{"compound": "P2S3", "space_group": "P21/c", "method": "HSE06+D3(BJ)", "theoretical Eg [eV]": 3.20}
{"compound": "triclinic Cl₄GaHg", "space_group": "P-1", "system": "at 4 gigapascals", "method": "PBEsol+D3(BJ)", "theoretical Eg [eV]": 2.59}
{"compound": "ZrGeO4", "space_group": "Cm", "method": "r²SCAN", "D_calc [g/cm3]": 4.847, "⟨dNN⟩ [angstrom]": 1.858, "lattice constant a [angstrom]": 12.37, "cell length b [angstrom]": 3.801, "lattice angle β of the conventional cell [°]": 107.0, "avg. 1NN shell distance (Zr site) [angstrom]": 2.076}
{"compound": "orthorhombic As₃OTaY₂", "space_group": "Immm", "method": "GGA-PBEsol", "compression modulus [GPa]": 109}
{"compound": "monoclinic Ag₃CuSr₄Zn₂", "space_group": "Cm", "system": "(001)-plane biaxial strain: +1%", "method": "PET-OMat-S (machine-learned potential)", "volume [Å³ per atom]": 28.0}
{"compound": "tetragonal CuNpOP", "space_group": "P4/nmm", "system": "uniaxially strained by +0.8% along [001]", "method": "HSE", "largest local spin magnetic moment μ_spin [μB]": 3.069}
{"compound": "monoclinic O₆Ta₂Zn", "space_group": "C2", "system": "(001)-plane biaxial strain: -2.4%", "method": "PET-MAD-S 1.6 (machine-learned potential)", "volume [Å³ per atom]": 12.1, "experimental value": "unstrained O6Ta2Zn (Pbcn): volume 11.32 Å³/atom (diffraction)"}
{"compound": "monoclinic Ga₃Ir₂Mg₂", "space_group": "C2/m", "system": "(001)-plane biaxial strain: +1.2%", "method": "mBEEF", "density of electronic states g(E) within roughly 0.2 eV on either side of the Fermi level [states/eV per atom]": 0.381}
{"compound": "Si7C", "space_group": "Pm", "system": "at 7.5 GPa", "method": "Tersoff (force field)", "volume [Å³ per atom]": 16.0}
{"compound": "tetragonal Au₃Ga₄PdY₂", "space_group": "P-4m2", "system": "with the lattice vectors of Y₂PdCu₃Ga₄", "method": "optB88-vdW+SOC", "density of electronic states g(E) within roughly 0.2 eV on either side of the Fermi level [states/eV per atom]": 0.442}
{"compound": "CdLaCuAsP", "space_group": "Cm", "method": "GGA-PBEsol", "D_calc [g/cm3]": 6.542, "⟨dNN⟩ [angstrom]": 2.590, "lattice constant a [angstrom]": 7.263, "cell length b [angstrom]": 12.58, "lattice angle β of the conventional cell [°]": 90.58}
{"compound": "Ta4Os2NiPdSn4", "space_group": "I-4", "system": "+3% biaxial strain in the (001) plane", "method": "PET-OMat-S+D3(BJ) (machine-learned potential)", "volume [Å³ per atom]": 19.9}
{"compound": "orthorhombic Cr₂NbO₈Ti", "space_group": "C222", "system": "at 3 gigapascals", "method": "vdW-DF-cx", "magnetic moment [μB per atom]": 0.42}
{"compound": "cubic Co₃Ge", "space_group": "Fm-3m", "method": "MACE-MPA-0 (machine-learned potential)", "formation energy per atom [eV per atom]": -0.05}
{"compound": "AlB4N5", "space_group": "I-4", "system": "-1.5% uniaxial strain along [001]", "method": "r²SCAN", "remark": "doubtful", "electron effective mass m* [m0]": 0.45}
{"compound": "tetragonal N₂TaTi₂V", "space_group": "P4mm", "system": "(100)-plane biaxial strain: -1.5%", "method": "GGA-PBEsol", "density of electronic states g(E) within roughly 0.2 eV on either side of the Fermi level [states/eV per atom]": 0.460, "strain energy [meV/atom]": 7.404, "avg. in-plane stress (+ = tension) [GPa]": -6.538}
{"compound": "trigonal Cu₂Sb₂Th", "space_group": "P-3m1", "method": "r²SCAN", "D_calc [g/cm3]": 8.487, "⟨dNN⟩ [angstrom]": 2.697, "lattice constant a [angstrom]": 4.420, "c-axis length [angstrom]": 6.970, "⟨d⟩ from the Sb site to its 4 NNs [angstrom]": 2.623}
{"compound": "monoclinic AgS₂Sb", "space_group": "C2/c", "system": "initialized in the C2 phase", "method": "r²SCAN", "volume [Å³ per atom]": 24.2, "experimental value": "volume 23.17 Å³/atom (diffraction)"}
{"compound": "In2TiF6", "space_group": "P-3m1", "method": "HSE", "theoretical minimum direct energy gap [eV]": 4.026}
{"compound": "trigonal HfSe₂Te₂Ti", "space_group": "P-3m1", "method": "rev-vdW-DF2", "lattice constant a [angstrom]": 3.720, "c-axis length [angstrom]": 12.63, "D_calc [g/cm3]": 7.016, "⟨dNN⟩ [angstrom]": 2.727}
{"compound": "triclinic FeRh₂S₄", "space_group": "P-1", "method": "PET-OMat-S (machine-learned potential)", "formation energy per atom [eV per atom]": -0.40}
{"compound": "GeC", "space_group": "P63/mmc", "method": "TASK", "theoretical minimum direct energy gap [eV]": 1.085}
{"compound": "rhombohedral Co₃CuNb₂", "space_group": "R-3m", "system": "(10-10)-plane biaxial strain: +1%", "method": "HSE", "density of electronic states g(E) within roughly 0.2 eV on either side of the Fermi level [states/eV per atom]": 0.570, "strain energy [meV/atom]": 3.421, "avg. in-plane stress (+ = tension) [GPa]": 4.325}
{"compound": "rhombohedral C₂CaO₆Sn", "space_group": "R-3", "method": "HSE", "lattice constant a [angstrom]": 5.110, "c-axis length [angstrom]": 17.71, "D_calc [g/cm3]": 3.468, "⟨dNN⟩ [angstrom]": 1.518, "shortest O–neighbor distance in the first coordination shell [angstrom]": 1.286, "first-shell O bond distance (max.) [angstrom]": 1.286}